Simulation summary

compound, symmetry, case, method, remark, result, expt.
Mg2Zn5S7, R3m, -, HISS+SOC, -, computed width of the largest electronic gap close to E_F 4.007 eV; computed highest occupied to lowest unoccupied eigenvalue gap 4.007 eV, -
PtRu2NiGe4, Pm, -, TPSSh, doubtful, computed width of the largest electronic gap close to E_F 0.259 eV; computed highest occupied to lowest unoccupied eigenvalue gap 0.259 eV, -
Ba2 O2 Se1 Te1 Zn2, P3m1, "substitutional N on the Se site, 1-in-4 replacement", DFT-PBEsol, -, computed width of the largest electronic gap close to E_F 1.678 eV; computed highest occupied to lowest unoccupied eigenvalue gap 0.000 eV, -
Ge2 Si9 Sn1, Cm, -, DSH, -, computed width of the largest electronic gap close to E_F 0.885 eV; computed highest occupied to lowest unoccupied eigenvalue gap 0.885 eV, -
alpha-diarsenic tritelluride, -, "substitutional Cu on the Te site (site 3 of 3), 1-in-18 replacement", DFT-HSE06, -, computed width of the largest electronic gap close to E_F 0.575 eV; computed highest occupied to lowest unoccupied eigenvalue gap 0.000 eV, undoped As2Te3 (C2/m): band gap = 1.0 eV (298 K)
strontium orthogermanate, Ama2, -, GW (G0W0@r²SCAN), -, computed width of the largest electronic gap close to E_F 5.317 eV; computed highest occupied to lowest unoccupied eigenvalue gap 5.317 eV, -
BaTiO3, Amm2, -, LDA+U, -, computed width of the largest electronic gap close to E_F 2.476 eV; computed highest occupied to lowest unoccupied eigenvalue gap 2.476 eV, "BaTiO3 (perovskite): band gap = 3.2 eV (approximate, undoped)"
ordered Cd0.5Hg0.5C2N2S2, I-4, "substitutional P on the S site, doped with 12.5% phosphorus", DFT-HSE06, doubtful, computed width of the largest electronic gap close to E_F 1.819 eV, undoped Cd0.5Hg0.5C2N2S2 (I-4): band gap = 3.27 eV
Ba1 Cu1 La1 Se3, Pnma, -, GAM, -, computed width of the largest electronic gap close to E_F 1.500 eV; computed highest occupied to lowest unoccupied eigenvalue gap 1.500 eV, -
Ag3 P1 Se4, Pmn21, "substitutional Ge on the Se site (site 1 of 3), 1-in-16 replacement", HISS, -, computed width of the largest electronic gap close to E_F 1.304 eV; computed highest occupied to lowest unoccupied eigenvalue gap 1.304 eV, -
chalcopyrite zinc silicon diphosphide, I-42d, "substitutional Cl on the P site, 1-in-16 replacement", DD-r²SCANH, doubtful, computed width of the largest electronic gap close to E_F 0.968 eV, "ZnSiP2 (chalcopyrite, I-42d): band gap = 2.1 eV (earlier experiments on single crystals)"
S3 Se1 Sn1 Sr2, Ama2, "neutral S vacancy (3-fold site), simulation box of 28 atoms", DFT-HSE06, -, computed width of the largest electronic gap close to E_F 2.727 eV; computed highest occupied to lowest unoccupied eigenvalue gap 2.727 eV, -